r2SCAN gives SbInO3 (space group R3c, rhombohedral) (remark: doubtful) an orientationally averaged electronic relative permittivity ε_r,∞ of 4.095, a long-wavelength refractive index n_∞ averaged over polarisation directions of 2.024 and a birefringence Δn (n_e − n_o) of -0.066. vdW-DF2 predicts that LaTi2Ir2 (space group I4/mmm, tetragonal) has a V/N of 21.5 A^3/atom. PBEsol gives MoNiAl (space group Imma, orthorhombic) a lowest optical-branch frequency at the BZ center (negative for an imaginary mode) of 98.22 cm^-1, a λ_e-ph of 0.343 and an electronic mean free path at T = 300 K of 5.088 nm. vdW-DF-cx predicts that V2AlC MAX phase (-1% equibiaxial strain in (10-10)) has a V/N of 11.6 A^3/atom. PBEsol predicts that ScNi4In (space group Cmmm) has a near-Fermi-level density of states (DOS, window half-width ≈ 0.4 eV) of 0.838 states/eV per atom and a highest Γ-point phonon frequency of the simulation cell of 354.3 cm^-1. PBEsol predicts that MgZr3 (space group P-6m2) has a near-Fermi-level density of states (DOS, window half-width ≈ 0.2 eV) of 0.880 states/eV per atom, a mean Fermi velocity ⟨v_F⟩ of 3.347 10⁵ m/s, a G_VRH of 24.19 GPa, a Hill-averaged Young's modulus of 65.67 GPa, a C11 of 108.1 GPa and a C12 of 62.57 GPa. MACE-MPA-0 (machine-learned potential) gives Ti5Pd (space group Cmmm, orthorhombic) (+2% axial strain in the [100] direction) a lowest optical-branch frequency at the BZ center (negative for an imaginary mode) of 49.38 cm^-1. sX-LDA predicts that wurtzite CdTe (+0.5% axial strain in the [0001] direction) has a V/N of 34.0 A^3/atom. In experiments on unstrained CdTe (F-43m), the volume is 34.01 Å³/atom (diffraction).